With PBEsol, we obtain for orthorhombic BaSrTi₂O₆ (Imm2) (uniaxial [100] strain of +2.4%) a volume of 13 Å³ per atom.
Calculations on Ti5Sn3 (P63/mcm) with BLYP yield a volume of 20 Å³ per atom. Experimentally, it has a volume of 19.13 Å³/atom (diffraction).